B1 RbF, under biaxial strain of -1% in the (110) plane
functional: PBE
remark: doubtful
hole mass (harmonic mean over directions): 3.247 m_e

Ti6GaSb in P-6m2, at 10 GPa
functional: LDA
density of states within about 0.2 eV of the Fermi level: 0.962 states/eV per atom

LuNi2B2C in I4/mmm, at 2 GPa
functional: PBEsol
density of states within about 0.2 eV of the Fermi level: 0.488 states/eV per atom

SrAuBi in P63/mmc, #194
functional: PBE
density: 8.862 g/cm³
mean distance to the nearest neighbour: 3.084 Å
lattice constant a: 4.897 Å
lattice constant c: 8.908 Å
mean distance from the Au site to its 3 nearest neighbours: 2.827 Å
experiment: a = 4.792, c = 8.674 Å (295 K, X-ray diffraction)

TaVO5 in I4mm, #107
functional: r2SCAN
formation energy: -2.6 eV/atom

TlInTe5 in C2, #5
functional: PBE+D3(BJ)
calculated band gap: 0.3 eV

Cu2PN2Br in P-6m2, #187
functional: PBEsol
formation energy: 0.6 eV/atom

ordered Ta2.5Nb0.5VC4 in P2/m, #10, ε_[100] = +1.5%, uniaxial
functional: PBE
volume: 11 Å³/atom

TaC in P3m1, #156, under 2 GPa
functional: PET-MAD-S 1.6 (machine-learned potential)
volume: 14 Å³/atom
experiment: TaC (Fm-3m) at ambient pressure: volume = 11.04 Å³/atom (diffraction)

4H-Ge in P63/mmc
functional: PBEsol
remark: doubtful: the k-mesh, or the interpolation on it, may be too coarse
lowest optical phonon at the zone centre (negative if imaginary): 46.95 cm⁻¹

HfSn3O8 in C2/m, #12
functional: HSE03
calculated band gap: 3.1 eV

FeInGaO4 in R3m, #160
functional: r2SCAN
remark: not the ground state
magnetic moment: 0.6 μB/atom

Sn2Si3Ge4C in P3m1, #156
functional: GFN1-xTB (tight binding)
volume: 22 Å³/atom

B2 ScPt in Pm-3m
functional: r2SCAN
density of states within about 0.2 eV of the Fermi level: 0.550 states/eV per atom
mean Fermi velocity: 7.708 10⁵ m/s
shear modulus (Hill average): 44.78 GPa
Young's modulus (Hill average): 122.4 GPa
elastic constant C11: 195.8 GPa
elastic constant C12: 130.5 GPa

Rh in Fd-3m
functional: PET-OMat-S (machine-learned potential)
longitudinal speed of sound in a polycrystal: 5.223 km/s
transverse speed of sound in a polycrystal: 2.517 km/s
elastic Debye temperature: 341.4 K
experiment: Rh (Fm-3m): transverse speed of sound = 3.64 km/s; Rh (fcc, Fm-3m): longitudinal speed of sound = 6.19 km/s (293 K); Rh (phase not stated): Debye temperature = 480 K (calorimetric, Debye fit near T/theta = 0.3)

ordered W0.75Mo0.25Se2 in Imm2, #44, under biaxial strain of -0.8% in the (010) plane
functional: PBE+D3(BJ)
longest distance from W to its first shell of neighbours: 2.532 Å
strain normal to the (010) plane: 0.322 %

HfGeSi4N8 in Pm, #6
functional: r2SCAN
formation energy: -1.1 eV/atom

TiVO4 in Pmc21, +2% biaxial strain in the (001) plane
functional: MACE-MPA-0 (machine-learned potential)
energy relative to the unstrained cell: 3.425 meV/atom
mean in-plane stress, positive in tension: 2.521 GPa

Ti2Ta3N5 in R-3m, at 20 GPa
functional: PBE
calculated band gap: 0.0 eV

HfZrVN3 in P3m1, #156
functional: PET-MAD-S 1.6 (machine-learned potential)
remark: without LO-TO splitting
highest zone-center phonon: 579 cm-1

SiO2 in C2, #5, under biaxial strain of -1% in the (001) plane
functional: Tersoff (force field)
energy relative to the unstrained cell: 1.090 meV/atom
mean in-plane stress, positive in tension: -0.929 GPa

B2PN, 2D sheet
functional: PBEsol
ionization potential: 4.9 eV

InSb
functional: PET-MAD-S 1.6 (machine-learned potential)
shear modulus (Hill average): 21.38 GPa
Young's modulus (Hill average): 55.28 GPa
elastic constant C11: 62.62 GPa
elastic constant C12: 35.40 GPa
elastic constant C44: 28.94 GPa
Poisson's ratio (Hill average): 0.293
experiment: shear modulus = 23 GPa (isotropic average), Young's modulus = 61.9 GPa (zincblende, isotropic polycrystal average), C11 = 67.2 GPa (zincblende, 298 K), C12 = 36.45 GPa (zincblende), C44 = 30.71 GPa (single crystal, 300 K), Poisson's ratio = 0.27 (sphalerite)

Sn3N4 in P31c, #159
functional: PET-MAD-S 1.6+D3(BJ) (machine-learned potential)
elastic constant C44: 43.40 GPa
Poisson's ratio (Hill average): 0.328
Vickers hardness (empirical estimate): 6.945 GPa
longitudinal speed of sound in a polycrystal: 5.567 km/s
transverse speed of sound in a polycrystal: 2.815 km/s
elastic Debye temperature: 366.5 K
experiment: Sn3N4 (γ, spinel, Fd-3m): Vickers hardness = 11 GPa